Calculated properties

Compound  Symmetry  System  Method  Volume [Å³/atom]  measured
tetragonal Ba₂SrSn₃O₉  P4/mmm  -  rigid-ion Morse (force field)  14  -
tetragonal aluminium orthophosphate (AlPO₄)  I-4  -  PBE  16  volume = 12.94 Å³/atom (diffraction)
B2 ruthenium monoaluminide  -  +1.5% biaxial strain in the (001) plane  PBEsol  13  unstrained RuAl (Pm-3m): volume = 13.39 Å³/atom (diffraction)
hcp Ir  P63/mmc  -1% biaxial strain in the (0001) plane  GFN1-xTB (tight binding)  15  unstrained Ir (Fm-3m): volume = 14.15 Å³/atom (diffraction)
Ti3InN4  Pm-3m  -  MACE-MPA-0 (machine-learned potential)  11  -
In3AlP4  P-4m2  -  PET-OMat-S (machine-learned potential)  25  -
rhombohedral MgRuAs₂  R3m  -  LDA  23  -
Mo3ReS7Se  P3m1  -  PBE+D3(BJ)  17  -
Cd7ZnS8  P3m1  +0.8% biaxial strain in the (11-20) plane  PBEsol  24  -
monoclinic NbReSi₄  C2/m  +2.4% biaxial strain in the (001) plane  PBE  14  -
orthorhombic Ti₃MoAl₈  Imm2  -3% biaxial strain in the (001) plane  EAM (force field)  17  -
monoclinic ordered IrPtGe₀.₅Si₁.₅  Pm  -  PBE  15  -
ZrTiO4  Pmmm  +2% uniaxial strain along [001]  PET-MAD-S 1.6 (machine-learned potential)  12  -
trigonal dimagnesium silicate (Mg₂SiO₄)  P-3m1  at 7.5 GPa  rigid-ion Morse (force field)  10  Mg2SiO4 (Pnma) at ambient pressure: volume = 10.31 Å³/atom (77 K, diffraction)
trigonal CdZn₂S₃  P3m1  -1.2% uniaxial strain along [1-100]  PET-OMat-S (machine-learned potential)  22  -
tetragonal ordered BaZr₀.₅Ti₀.₅O₃  P4/mmm  -  SevenNet-l3i5 (machine-learned potential)  14  -
tetragonal Re₃P  I-42m  -  PBEsol  14  -
rock-salt GeC  Fm-3m  -3% biaxial strain in the (001) plane  PET-OMat-S (machine-learned potential)  10  -
RuSi  P63/mmc  -  PBE  17  -
TaWS3Se  P3m1  +1% biaxial strain in the (0001) plane  PBE+D3(BJ)  19  -
In2GaAlO6  R3  -  MACE-MPA-0 (machine-learned potential)  11  -
3C-carborundum  -  -  r2SCAN  10  volume = 10.35 Å³/atom (diffraction)
CaF2-type PtGa₂  -  -  PBE  18  volume = 17.21 Å³/atom (diffraction)
β-zirconium chloronitride  -  at 1.5 GPa  SevenNet-0+D3(BJ) (machine-learned potential)  17  ZrNCl (R-3m) at ambient pressure: volume = 17.29 Å³/atom (diffraction)
monoclinic FeCo₂Pt  C2/m  -  PBEsol  12  -
tetragonal Gd₂Os₃Ga₈Al₂  P4/mbm  -  PBE+U  17  -
IrCo  R-3m  -1.6% biaxial strain in the (11-20) plane  SevenNet-l3i5 (machine-learned potential)  12  -
tetragonal disodium disilicate (Na₂Si₂O₅)  P4/mmm  -1% biaxial strain in the (100) plane  LDA  9  unstrained Na2Si2O5 (P21/c): volume = 13.09 Å³/atom (diffraction)
rhombohedral RuNiGe₄  R-3m  -1% uniaxial strain along [11-20]  PBEsol  16  -
rhombohedral Li₂I₃  R-3c  -  PBEsol  29  -
trigonal ordered Sn₀.₀₆₂₅Ge₀.₉₃₇₅  P3m1  -  PET-OMat-S (machine-learned potential)  25  -
rhombohedral potassium metaniobate  -  at 2 GPa  PBEsol  13  KNbO3 (P4mm) at ambient pressure: volume = 12.98 Å³/atom (diffraction)